DFT results

Compound & Space group & Case & Method & Calculated E_g^dir [eV] & measured \\
\hline
gallium aluminum phosphide GaAlP₂ & - & thin film exposing the (11-20) face, ≈8-Å-thick layer, film plane {110} in the underlying cubic frame & DFT (PBEsol) & 1.623 & - \\
BiSbSeTe₂ & C2/m & nanosheet, 1L & PBE+D3 & 1.093 & - \\
BN & Fmm2 & nanosheet, N = 3 layers & rev-vdW-DF2 & 4.157 & BN (hexagonal (layered), P63/mmc): smallest direct gap 6.42 eV (film, 300 K, photocurrent excitation spectroscopy) \\
Hf3SiO8 & Cmmm & (010) surface, 9.9 Å film & DFT (PBE) & 2.180 & - \\
magnesium calcium chloride MgCaCl₄ & P2/m & nanosheet, N = 2 layers & DFT-LDA & 5.069 & - \\
Sc2Se2Te & R3m & - & rev-vdW-DF2 & 1.010 & - \\
wurtzite CdO & P63mc & - & hybrid DFT (HSE06) & 1.116 & CdO (Fm-3m): smallest direct gap 2.29 eV (polycrystal, Burstein-shifted, degenerate n-type, 0.9-1.6e20 electrons per cm3, photocurrent quantum-yield spectra) \\
magnesium osmium hydride Mg₂OsH₆ & Fm-3m & (111) surface plane, 15.3 Å thick film & HSE06@PBE & 4.558 & - \\
Si₃H & - & nanosheet, Br-terminated in place of the outermost H & HSE06@PBE & 1.941 & - \\
MgCdSe2 & Pmn21 & (010) surface, 8.5 Å film & DFT (PBE) & 2.159 & - \\
AlSb & F-43m & (110) surface, 8.8 Å film & HSE06@PBE & 1.897 & bulk AlSb (zincblende, F-43m): smallest direct gap 2.3 eV (295 K, critical point E0, electroreflectance) \\
molybdite (MoO₃) & - & nanosheet, N = 2 layers & PBE0@PBE & 5.062 & MoO3 (orthorhombic alpha-MoO3, Pnma): smallest direct gap 3.2 eV (nanostructure, diffuse reflectance spectroscopy) \\
Mg4SeTe3 & Cm & - & HSEsol & 2.714 & - \\
BaNa2S2 & P-3m1 & - & DFT (PBE) & 3.028 & - \\
barium strontium fluoride BaSrF₄ & R-3m & (11-20) surface plane, 8.6 Å thick film & DFT (PBE) & 5.455 & - \\
titanium zirconium oxide TiZrO₄ & P-42₁m & - & vdW-DF-cx & 2.323 & TiZrO4 (alloy, Pbcn): band gap 3.65 eV (diffuse reflectance at room temperature) \\
β-HgS & F-43m & (110) surface, 4.2 Å film & hybrid DFT (HSE06) & 2.075 & HgS (F-43m): optical gap 0.54 eV (film, absorption edge from transmission and reflection) \\
(001) GeSi₃ surface & Cmcm & 3.9-Å-thick slab passivated with hydrogen & DFT (PBE) & 2.139 & - \\
(010) AlGa₃As₃Sb surface & Cm & 4.1 Å thick film & rSCAN & 1.935 & - \\
calcium zirconium oxide CaZrO₃ & P3m1 & (11-20) surface plane, 7.1 Å thick film & DFT (PBEsol) & 3.558 & - \\
Cs₂ClI & R-3m & - & SCAN & 4.708 & - \\
GeBiSbTe₄ & P2/m & nanosheet, 1L & DFT-LDA & 0.986 & bulk GeBiSbTe4 (trigonal, R-3m): band gap 0.2 eV \\
gallium antimonide GaSb & - & - & HSE06@PBE & 1.002 & band gap 0.72 eV (sphalerite) \\
(110) rocksalt CsCl surface & - & 7.3 Å thick film & PBEsol+D3(BJ) & 3.872 & bulk CsCl (Pm-3m): band gap 8.3 eV \\
GaAlS3 & Cc & (010) surface, 9.6 Å film & HSE06@PBE & 3.126 & - \\
low quartz (SiO₂) & - & - & HSE06@PBE & 7.971 & SiO2 (P42/mnm): optical gap 8.75 eV (single crystal, 290 K, optical absorption threshold) \\
barium lead tin fluoride BaPbSn₂F₈ & C2/m & nanosheet, N = 2 layers & DFT-LDA & 3.880 & - \\
tin zinc selenide SnZnSe₂ & R3m & - & r2SCAN+D3(BJ) & 0.854 & - \\
GaP & - & (110) film, about 12 Å thick & DFT (PBE) & 1.756 & - \\
Sc4AlInN6 & C2/m & (010) surface, 14.0 Å film & HSEsol & 1.611 & - \\
hexagonal ZnS & - & - & HSE06@PBE & 3.196 & band gap 3.91 eV (2H, 2 K, gap at Gamma) \\
gallium arsenide GaAs & - & thin film exposing the (110) face, with a thickness of about 8 Å & DFT (PBEsol) & 1.260 & - \\